Simulation summary

* Pb4C2SnGe [P3m1], 1:1 superlattice: LDA V/N 24.6 A^3/atom
* PdGe [P63/mmc]: r²SCAN V/N 16.9 A^3/atom [experiment: PdGe (Pnma): volume = 15.75 Å³/atom (diffraction)]
* cristobalite-type BPO4 [I-4]: PBEsol V/N 10.7 A^3/atom [experiment: volume = 10.38 Å³/atom (diffraction)]
* SnMgSe2 [Pm]: PBEsol V/N 27.5 A^3/atom
* Li4GaBSb2 [R-3m], 2 + 2 superlattice: PET-OMat-S (machine-learned potential) V/N 17.2 A^3/atom
* PdCl2 [C2/c]: rev-vdW-DF2 V/N 23.4 A^3/atom [experiment: PdCl2 (Pnnm): volume = 23.33 Å³/atom (diffraction)]
* ZrSnS3Te [P21], 4 + 4 superlattice: r²SCAN V/N 33.1 A^3/atom
* CuBa2O2Te [P4/mmm]: MACE-MPA-0 (machine-learned potential) V/N 22.3 A^3/atom
* AsSI [Pnma]: PET-OMat-S+D3(BJ) (machine-learned potential) V/N 26.7 A^3/atom
* Ge2N2O [Cmc21]: PBE V/N 14.4 A^3/atom [experiment: volume = 13.68 Å³/atom (diffraction)]
* ZrHfN2 [P-6m2]: PBEsol V/N 11.6 A^3/atom
* NbTaZr2N4 [P21/m], 2:2 superlattice: PET-OMAD-S (machine-learned potential) V/N 11.0 A^3/atom
* ReMoS2TeSe [Pm], 1:1 superlattice: rev-vdW-DF2 V/N 20.3 A^3/atom
* Zr6AlSn [Pm-3]: r²SCAN V/N 21.8 A^3/atom
* PbGeC2 [P63mc]: PET-OMat-S (machine-learned potential) V/N 15.5 A^3/atom
* ZrSiN2O [Cc]: PBE V/N 15.7 A^3/atom
* Au4Na2KCs [Pmmm], 2:2 superlattice: MACE-MPA-0 (machine-learned potential) V/N 29.2 A^3/atom
* SnZrSrBaO6 [Pmmm], 1:1 superlattice: MACE-MPA-0+D3(BJ) (machine-learned potential) V/N 14.4 A^3/atom
* Sn2WZrS8 [C2/m]: r²SCAN V/N 23.5 A^3/atom
* calcite-type GaBO3: PBEsol V/N 8.6 A^3/atom [experiment: volume = 8.53 Å³/atom (100 K, diffraction)]
* PdBrCl [R-3m], 2:2 superlattice: vdW-DF-cx V/N 21.7 A^3/atom
* PtPdSr [Imma], 1:1 superlattice: PET-OMat-S (machine-learned potential) V/N 20.6 A^3/atom
* Sn3HfSe4S4 [R-3m], 2:2 superlattice: r²SCAN V/N 25.3 A^3/atom
* FeCrTe2 [Pmma], 1:1 superlattice: SevenNet-l3i5 (machine-learned potential) (remark: not the ground state) V/N 20.4 A^3/atom